Formula & Space group & Case & measured & Method & Remark & Volume [Å³ per atom] \\
\hline
Mo$_2$AlN & P6$_3$/mmc & +2% (11-20) biaxial strain & - & DFT-r2SCAN & - & 13.0 \\
Co$_6$Al$_5$Ga$_3$ & Pm & - & - & SevenNet-l3i5 (machine-learned potential) & - & 13.2 \\
ZrWGe & P4/nmm & - & - & DFT-PBEsol & - & 17.4 \\
Sr$_2$GeF$_8$ & C2/m & - & - & DFT-PBEsol & - & 14.8 \\
Pd2Cu13 & P-1 & +1.5% biaxial strain in the (001) plane & - & DFT-r2SCAN & - & 12.1 \\
Ga$_4$NP$_2$As & P3m1 & - & - & MACE-MPA-0 (machine-learned potential) & - & 19.3 \\
TiWIr$_6$ & P-6m2 & - & - & DFT-r2SCAN & - & 14.4 \\
Ni$_4$S & P-42$_1$c & - & - & DFT-PBEsol & - & 10.7 \\
PbHg$_3$Te$_4$ & I-42m & - & - & DFT (LDA) & - & 36.0 \\
Cd$_2$Zn$_4$S$_5$Te & P3 & - & - & DFT-r2SCAN & - & 22.7 \\
aluminum diboride (AlB$_2$) & P6/mmm & - & - & DFT-PBEsol & - & 8.5 \\
Si$_5$CSn$_4$ & R3m & 1.5 GPa & - & DFT-r2SCAN & - & 23.0 \\
VW$_2$Si$_6$ & Immm & -0.8% strain applied along the [100] axis & - & DFT-PBEsol & - & 13.1 \\
Ag$_4$Sn & C2/m & - & - & DFT-HSE06 & - & 18.8 \\
Y$_3$InAlN$_5$ & R3m & - & - & DFT-PBEsol & - & 12.7 \\
C$_{15}$H$_{10}$O$_2$ & P-1 & 0.5 GPa & C15H10O2 (P-1) at ambient pressure: volume = 9.78 Å³/atom (296 K, diffraction) & DFT (LDA) & - & 8.4 \\
Co$_5$PtPdNi$_3$ & Amm2 & - & - & EAM (force field) & - & 11.7 \\
FePt$_3$ & I4/mmm & - & FePt3 (Pm-3m): volume = 14.42 Å³/atom (diffraction) & DFT-HSE06 & doubtful & 14.8 \\
NaPb$_4$Ta$_3$O$_{12}$ & Im-3m & - & - & r2SCAN+rVV10 & - & 13.4 \\
InGa$_2$ & I4/mmm & - & - & r2SCAN+SOC & doubtful: the k-mesh, or the interpolation on it, may be too coarse & 20.9 \\
Cd$_8$Cu & C2/m & - & - & DFT-PBEsol & - & 20.1 \\
Ti$_2$Au$_3$ & Cmcm & - & - & EAM (force field) & - & 17.8 \\
Li2ZnGeS4 & I-42m & - & Li2ZnGeS4 (Pc): volume = 19.84 Å³/atom (296 K, diffraction) & SevenNet-l3i5 (machine-learned potential) & - & 20.2 \\
Sn$_2$Pb$_3$Si$_3$ & Amm2 & - & - & revTPSS & - & 31.5 \\
Cs$_3$MoO$_3$H$_3$ & R3 & +2% strain applied along the [1-100] axis & - & DFT-HSE06 & - & 20.9 \\
Y$_2$Mo$_2$O$_7$ & Fd-3m & +1% (001) biaxial strain & unstrained Y2Mo2O7 (Fd-3m): volume = 12.17 Å³/atom (diffraction) & MACE-MPA-0 (machine-learned potential) & - & 12.9 \\
antimony telluride (Sb$_2$Te$_3$) & Fdd2 & - & Sb2Te3 (R-3m): volume = 31.97 Å³/atom (302 K, diffraction) & PET-OMat-S (machine-learned potential) & doubtful: it relaxed to a cell whose proportions differ from the given one's by over 8% & 36.2 \\
SC16 gallium arsenide & - & -3% strain applied along the [111] axis & unstrained GaAs (F-43m): volume = 22.59 Å³/atom (diffraction) & CAM-B3LYP & - & 20.8 \\
Sr$_3$PtAl$_2$InSb$_2$ & Amm2 & - & - & PET-OMAD-S (machine-learned potential) & - & 25.5 \\
FePtPd$_{14}$ & Amm2 & - & - & PET-OMat-S (machine-learned potential) & - & 15.2 \\
Ga$_2$In$_5$As$_2$Sb$_5$ & R3m & 0.5 GPa & - & MACE-MPA-0 (machine-learned potential) & - & 32.1 \\
SRO (SrRuO$_3$) & P6$_3$mc & 15 GPa & SrRuO3 (Pnma) at ambient pressure: volume = 12.08 Å³/atom (diffraction) & HSEsol & - & 11.4 \\